Calculated properties

[GGA-PBEsol] MnMo [Cmmm]: electronic density of states near the Fermi level (within about 0.2 eV) = 0.982 states/eV per atom, mean carrier speed at the Fermi energy = 4.311 10⁵ m/s, spin polarization near the Fermi level = 39.72 %, maximum site-projected spin moment = 1.520 μ_B
[r²SCAN] Pb₃Sn₂Si₃ [Cm]: volumetric mass density = 6.307 g/cc, mean nearest-neighbour distance = 2.604 Å, unit cell dimension a = 15.00 Å, cell length b = 4.366 Å, lattice parameter c = 7.688 Å, cell angle beta (conventional cell) = 99.43 °
[MACE-MPA-0 (machine-learned potential)] ZnMgO₂ [Cm], under biaxial strain of +2% in the (010) plane: ΔE vs. the undeformed cell = 5.593 meV atom⁻¹, average in-plane stress (tensile positive) = 3.675 GPa
[r²SCAN] W₂Se₃S, 2D sheet, +2.4% in-plane biaxial strain (remark: doubtful): electron affinity (EA) = 4.01 eV
[PBE+D3(BJ)] MoHfS₄ [Pm], under biaxial strain of +2% in the (001) plane: electronic density of states near the Fermi level (within about 0.2 eV) = 0.578 states/eV per atom, ΔE vs. the undeformed cell = 9.686 meV atom⁻¹, average in-plane stress (tensile positive) = 4.143 GPa
[PET-OMat-S (machine-learned potential)] Cu₆S₂HCl [C2]: bulk modulus B0 = 82 GPa
[MACE-MPA-0 (machine-learned potential)] SnSi₂Ge₃ [Imm2], under biaxial strain of +1.2% in the (001) plane: ΔE vs. the undeformed cell = 1.879 meV atom⁻¹, average in-plane stress (tensile positive) = 1.044 GPa
[r²SCAN] Ge₂SbGaSe₅ [P3m1] (remark: doubtful: the gap is so narrow that the bands may be crossed or inverted): calculated E_gap = 0.04 eV
[PET-OMat-S (machine-learned potential)] NbTa₃C₂N₂ [P3m1]: heat of formation = -0.40 eV/atom
[GFN1-xTB (tight binding)] NbSi7C8 [P3m1]: electronic density of states near the Fermi level (within about 0.4 eV) = 0.235 states/eV per atom
[MACE-MPA-0 (machine-learned potential)] Cd₂SeTe [P3m1]: volume = 33.5 Å³/atom
[rigid-ion Morse (force field)] alpha-LiAlO2 [R-3m], -1% biaxial strain in the (0001) plane (remark: without LO-TO splitting): highest optical phonon frequency at Γ = 860 cm^-1
[r2SCAN+rVV10] SnRu₄Si₃ [R3]: heat of formation = -0.43 eV/atom
[PBE+U] TiFeKF₆ [Imma]: net magnetic moment μ = 0.56 μB per atom
[LDA] MoPtS₂Te₂ [P6̄m2]: heat of formation = -0.12 eV/atom
[r²SCAN] CoNiSi₄ [R3̄m], P = 1.5 GPa: volume = 12.5 Å³/atom
[HSE] TiZr₂HfS₈ [P4̄m2]: calculated direct gap Eg,dir = 1.208 eV
[MACE-MPA-0 (machine-learned potential)] Ni₂HfSi₂ [I4/mmm], +1% uniaxial deformation along [001]: ΔE vs. the undeformed cell = 0.662 meV atom⁻¹, uniaxial stress σ (positive in tension) = 1.548 GPa
[PET-OMAD-S (machine-learned potential)] carbon, 2D sheet, +1.2% in-plane uniaxial strain perpendicular to the shortest lattice vector: lowest Γ-point phonon frequency excluding acoustic modes (imaginary reported as negative) = 877.0 cm^-1
[r²SCAN] PbH₂GeO₄ [I4̄2d], P = 6 GPa: unit cell dimension a = 7.270 Å, lattice parameter c = 6.662 Å, volumetric mass density = 6.524 g/cc, mean nearest-neighbour distance = 1.435 Å, average Pb-site bond length (8 nearest neighbors) = 2.618 Å
[GGA-PBE] WVC [P3m1], keeping the TaWC lattice: mean nearest-neighbour distance = 2.120 Å, average V-site bond length (3 nearest neighbors) = 2.101 Å
[PBE0@PBE] trigonal lithium niobate: calculated direct gap Eg,dir = 6.186 eV; vs experiment: smallest direct gap 4.12 eV (optical absorption)
[GGA-PBE] Zn₃S₂Se [P3m1]: volume = 21.3 Å³/atom
[r²SCAN] Sr2InTaO6 [P4/mmm] (remark: doubtful): harmonic average of the effective mass of holes over crystal directions = 0.631 m_e
[GGA-PBEsol] NaMgSb [P4/nmm]: calculated direct gap Eg,dir = 1.075 eV
[HSE06@PBE] SnCdO₂ [P4mm]: calculated direct gap Eg,dir = 1.459 eV
[GGA-PBE] tetragonal La2CoO4 [I4/mmm], +1% biaxial strain in the (110) plane: volume = 13.5 Å³/atom; vs experiment: unstrained La2CoO4 (Cmce): volume 13.50 Å³/atom (diffraction)
[GGA-PBE] defect chalcopyrite cadmium thioaluminate [I4̄], P = 4 GPa: effective mass of electrons = 0.29 m_e
[GGA-PBEsol] CoTe, sheet: mean nearest-neighbour distance = 2.452 Å, thickness excluding van der Waals radii = 3.252 Å, unit cell dimension a = 3.671 Å, average Co-site bond length (8 nearest neighbors) = 2.524 Å
[MACE-MPA-0 (machine-learned potential)] Al₂GaScN₄ [P3m1]: bulk modulus B0 = 162 GPa
[WC] V₃NbO₈ [Cmmm], under +3.38% shear between [001] and [010]: electronic density of states near the Fermi level (within about 0.4 eV) = 0.443 states/eV per atom, spin polarization near the Fermi level = 82.14 %, maximum site-projected spin moment = 1.143 μ_B
[MACE-MPA-0 (machine-learned potential)] Co₃Pt₃Fe₂ [P4mm], under biaxial strain of +2.4% in the (001) plane: volume = 13.4 Å³/atom